PBEsol run on HfZr2NbN4 in #160, under uniaxial strain of +1.5% in the [0001] direction, other dimensions fixed finished: D(E) averaged from about 0.2 eV below to about 0.2 eV above EF = 0.372 states/eV per atom, strain energy per atom = 3.371 meV/atom, axial stress under uniaxial loading (tensile positive) = 6.511 GPa
MS2 run on HfZr2VN4 in #25 (remark: doubtful: the run may have ended in a false, metastable or unconverged electronic or spin state) finished: D(E) averaged from about 0.2 eV below to about 0.2 eV above EF = 0.440 states/eV per atom, largest local spin magnetic moment μ_spin = 0.070 Bohr magnetons
PBEsol run on NiZnSn2 in P-3m1 finished: D(E) averaged from about 0.2 eV below to about 0.2 eV above EF = 0.384 states/eV per atom, average vF = 8.910 10⁵ m/s, Voigt–Reuss–Hill shear modulus = 39.77 GPa, Hill Young's modulus EH = 103.6 GPa, elastic stiffness constant C11 = 137.2 GPa, elastic stiffness constant C12 = 71.04 GPa
PBEsol run on D022 Ni3Cr (remark: not the ground state) finished: D(E) averaged from about 0.2 eV below to about 0.2 eV above EF = 0.956 states/eV per atom, average vF = 2.451 10⁵ m/s, spin polarization P close to the Fermi level = 36.84 %, largest local spin magnetic moment μ_spin = 1.237 Bohr magnetons
rev-vdW-DF2 run on marcasite-type NiSb2, +1.6% biaxial strain parallel to (010) finished: D(E) averaged from about 0.2 eV below to about 0.2 eV above EF = 0.453 states/eV per atom, strain energy per atom = 5.828 meV/atom, half-trace of the in-plane stress tensor (compression negative) = 2.589 GPa
PBE+D3(BJ) run on hcp Ag, -1.2% biaxial strain parallel to (0001) finished: D(E) averaged from about 0.2 eV below to about 0.2 eV above EF = 0.284 states/eV per atom, average vF = 13.33 10⁵ m/s, half-trace of the in-plane stress tensor (compression negative) = -2.637 GPa
AM05 run on NaCl-type TcN finished: D(E) averaged from about 0.2 eV below to about 0.2 eV above EF = 1.043 states/eV per atom, average vF = 4.137 10⁵ m/s
PBE run on TiMoTe2Se2 in #187 finished: D(E) averaged from about 0.2 eV below to about 0.2 eV above EF = 0.546 states/eV per atom
PBE+D3(BJ) run on NbMoSe3Te in P3m1, -0.8% biaxial strain in the (0001) plane finished: D(E) averaged from about 0.2 eV below to about 0.2 eV above EF = 0.739 states/eV per atom, strain energy per atom = 1.973 meV/atom, half-trace of the in-plane stress tensor (compression negative) = -1.375 GPa
PBEsol run on Bi2MnFeO6 in #146 finished: D(E) averaged from about 0.2 eV below to about 0.2 eV above EF = 0.409 states/eV per atom, spin polarization P close to the Fermi level = -96.46 %, largest local spin magnetic moment μ_spin = 3.470 Bohr magnetons
PBEsol run on Au2In in #194 finished: D(E) averaged from about 0.2 eV below to about 0.2 eV above EF = 0.283 states/eV per atom
PBEsol run on MnTe in #194, +3.6% biaxial strain parallel to (0001) (remark: doubtful) finished: D(E) averaged from about 0.2 eV below to about 0.2 eV above EF = 0.412 states/eV per atom
PW91 run on Ir in #227 finished: D(E) averaged from about 0.2 eV below to about 0.2 eV above EF = 1.787 states/eV per atom
PBE run on Be2RuPt in #123, at 6 GPa finished: D(E) averaged from about 0.2 eV below to about 0.2 eV above EF = 0.573 states/eV per atom, average vF = 5.096 10⁵ m/s
WC run on KLaV2O6 in P4/mmm finished: D(E) averaged from about 0.2 eV below to about 0.2 eV above EF = 0.312 states/eV per atom, largest local spin magnetic moment μ_spin = 0.799 Bohr magnetons
PBE+rVV10L run on Bi4N3F3 in C2/m (remark: doubtful) finished: D(E) averaged from about 0.2 eV below to about 0.2 eV above EF = 0.024 states/eV per atom
optB88-vdW run on TiMoSi2 in #26 finished: D(E) averaged from about 0.2 eV below to about 0.2 eV above EF = 0.804 states/eV per atom
PBEsol run on MgSc in #221, lattice parameters set to MgAg values finished: D(E) averaged from about 0.2 eV below to about 0.2 eV above EF = 1.119 states/eV per atom, average vF = 3.071 10⁵ m/s, Voigt–Reuss–Hill shear modulus = 35.37 GPa, Hill Young's modulus EH = 95.96 GPa, elastic stiffness constant C11 = 125.7 GPa, elastic stiffness constant C12 = 104.5 GPa
LAK run on TiNbSi2 in Cmmm, +2.4% biaxial strain in the (001) plane, other dimensions held finished: D(E) averaged from about 0.2 eV below to about 0.2 eV above EF = 0.462 states/eV per atom, strain energy per atom = 16.35 meV/atom, half-trace of the in-plane stress tensor (compression negative) = 6.850 GPa
PBEsol run on Zr5CN4 in C2/m finished: D(E) averaged from about 0.2 eV below to about 0.2 eV above EF = 0.302 states/eV per atom
WC run on Au2In3Sb in #160 finished: D(E) averaged from about 0.2 eV below to about 0.2 eV above EF = 0.374 states/eV per atom
PBE+D3(BJ) run on AgAlNCl in #160 finished: D(E) averaged from about 0.2 eV below to about 0.2 eV above EF = 0.434 states/eV per atom
PBE run on SrTi2Si2 in #164 finished: D(E) averaged from about 0.2 eV below to about 0.2 eV above EF = 0.734 states/eV per atom, spin polarization P close to the Fermi level = 56.21 %, largest local spin magnetic moment μ_spin = 0.594 Bohr magnetons
PBE run on ZrSnSe4, 2D form, uniaxially strained in-plane by +1%, normal to a shortest lattice vector finished: D(E) averaged from about 0.2 eV below to about 0.2 eV above EF = 0.194 states/eV per atom
PBEsol run on Fe2B in #140 finished: D(E) averaged from about 0.2 eV below to about 0.2 eV above EF = 0.840 states/eV per atom, spin polarization P close to the Fermi level = -11.56 %, largest local spin magnetic moment μ_spin = 1.681 Bohr magnetons; vs measured: ordered moment = 1.9 μB (tetragonal CuAl2-type, for Fe)
r2SCAN run on Ba2Sc2CAs2 in P-6m2 (remark: doubtful) finished: D(E) averaged from about 0.2 eV below to about 0.2 eV above EF = 0.235 states/eV per atom
PBEsol run on MnFe3B4 in Pm, -2% biaxial strain in the (001) plane finished: D(E) averaged from about 0.2 eV below to about 0.2 eV above EF = 0.617 states/eV per atom, spin polarization P close to the Fermi level = -67.43 %, largest local spin magnetic moment μ_spin = 1.576 Bohr magnetons, strain energy per atom = 10.03 meV/atom, half-trace of the in-plane stress tensor (compression negative) = -10.00 GPa
PBE run on AgIn in #123, +1% biaxial strain parallel to (100), zero out-of-plane strain finished: D(E) averaged from about 0.2 eV below to about 0.2 eV above EF = 0.334 states/eV per atom, average vF = 11.87 10⁵ m/s, strain energy per atom = 1.865 meV/atom, half-trace of the in-plane stress tensor (compression negative) = 1.281 GPa
PBEsol run on MnFe in #221, +1.5% [111] uniaxial strain finished: D(E) averaged from about 0.2 eV below to about 0.2 eV above EF = 1.144 states/eV per atom, average vF = 3.100 10⁵ m/s, spin polarization P close to the Fermi level = 49.78 %, largest local spin magnetic moment μ_spin = 1.638 Bohr magnetons, strain energy per atom = 2.928 meV/atom, axial stress under uniaxial loading (tensile positive) = 5.889 GPa
WC run on WMoCo6 in #187 finished: D(E) averaged from about 0.2 eV below to about 0.2 eV above EF = 0.897 states/eV per atom, spin polarization P close to the Fermi level = -1.66 %, largest local spin magnetic moment μ_spin = 0.246 Bohr magnetons
LDA run on NbW2Mo3 in C2/m finished: D(E) averaged from about 0.2 eV below to about 0.2 eV above EF = 0.482 states/eV per atom
PBEsol run on V2Nb4C3 in #164 (remark: doubtful) finished: D(E) averaged from about 0.2 eV below to about 0.2 eV above EF = 0.543 states/eV per atom